First-principles data

PBEsol gives zinc-blende beryllium sulfide (-2% uniaxial strain along [110]) an atomic volume of 14.0 Å³/atom.
PBEsol predicts that wolframite indium tantalate in P2/c (+2.25% shear strain between [100] and [010]) has a strain energy of 1.365 meV per atom and a tangential stress of 1.611 GPa.
PBEsol predicts that Cu$_{2}$CaP in I-4m2 has a heat of formation of -0.44 eV per atom.
PBEsol gives CuYTeS in Cm a ρ$_{calc}$ of 5.620 g/cm3, a mean NN distance of 2.471 Å, an a of 14.68 Å, a b of 4.034 Å, a unit cell dimension c of 7.084 Å and a β (conventional cell) of 118.4 °.
QSGW gives InAl3AsSb3 in Cm (at 1 GPa) a calculated band gap of 1.38 eV.
PBEsol gives elpasolite cesium sodium indium chloride (remark: without LO-TO splitting) a highest optical phonon frequency at Γ of 285 1/cm. Measurements on it find a highest zone-centre phonon of 294.6 cm⁻¹ (single crystal, Raman spectroscopy).
r2SCAN+SOC predicts that GeSi$_{8}$C in R3m has a heat of formation of 0.20 eV per atom.
PBEsol predicts that TaNi2Al in Fm-3m (-0.5% biaxial strain in the (001) plane) has a density of electronic states g(E) within roughly 0.2 eV on either side of the Fermi level of 0.580 states/eV per atom, an avg. Fermi velocity v$_{F}$ of 3.606 10⁵ m/s, a strain energy of 0.240 meV per atom and a mean biaxial stress (tension positive) of -0.674 GPa.
WC gives ZnPdTi$_{2}$ in I4/mmm (remark: doubtful: it includes the strain energy of another functional's geometry) a heat of formation of -0.39 eV per atom.
rev-vdW-DF2 gives chromium phosphide (CrP) in Cmcm (remark: doubtful: it includes the strain energy of another functional's geometry) a heat of formation of -0.29 eV per atom. Experiment gives CrP (Pnma) a formation enthalpy of -106.7 kJ/mol (298 K, relative to red phosphorus).
LDA+SOC predicts that Mo$_{2}$TaSiC$_{4}$ in P3m1 (remark: doubtful: it includes the strain energy of another functional's geometry) has a heat of formation of 0.26 eV per atom.
PBEsol predicts that Al$_{2}$MgHf in P4/mmm has a heat of formation of -0.27 eV per atom.
vdW-DF predicts that BiTlCl$_{6}$ in P312 (remark: without LO-TO splitting) has a highest optical phonon frequency at Γ of 238 1/cm.
r2SCAN predicts that ordered Hg$_{0.25}$Mg$_{0.75}$Te$_{0.25}$Se$_{0.75}$ in R3m has a static relative permittivity of 10.0.
MACE-MPA-0 (machine-learned potential) predicts that MgCaAsBr in P4/nmm (remark: without LO-TO splitting) has a highest optical phonon frequency at Γ of 243 1/cm.
HISS gives InHg$_{2}$AgSe$_{2}$S$_{2}$ in Cm a calculated smallest direct gap of 0.750 eV.